Formula, Space group, Case, Theory, Result, measured
ordered Ta0.125Nb0.875, #139, -, OFR2, density of states within about 0.2 eV of the Fermi level 1.483 states/eV per atom, -
Al5CuFeLa, #44, "[001], [010] shear strain component = +6.75%", r2SCAN, density of states within about 0.2 eV of the Fermi level 0.477 states/eV per atom; energy relative to the unstrained cell 13.39 meV/atom; shear stress 3.620 GPa, -
SnZnAu2S4, #112, -, HSE06, calculated smallest direct gap 0.444 eV, -
pyrite-type lead dioxide, #205, "biaxial ε∥ = -0.5%, (001) plane", mBEEF, volume 13.0 Å³ per atom, unstrained PbO2 (P42/mnm): volume 13.88 Å³/atom (diffraction)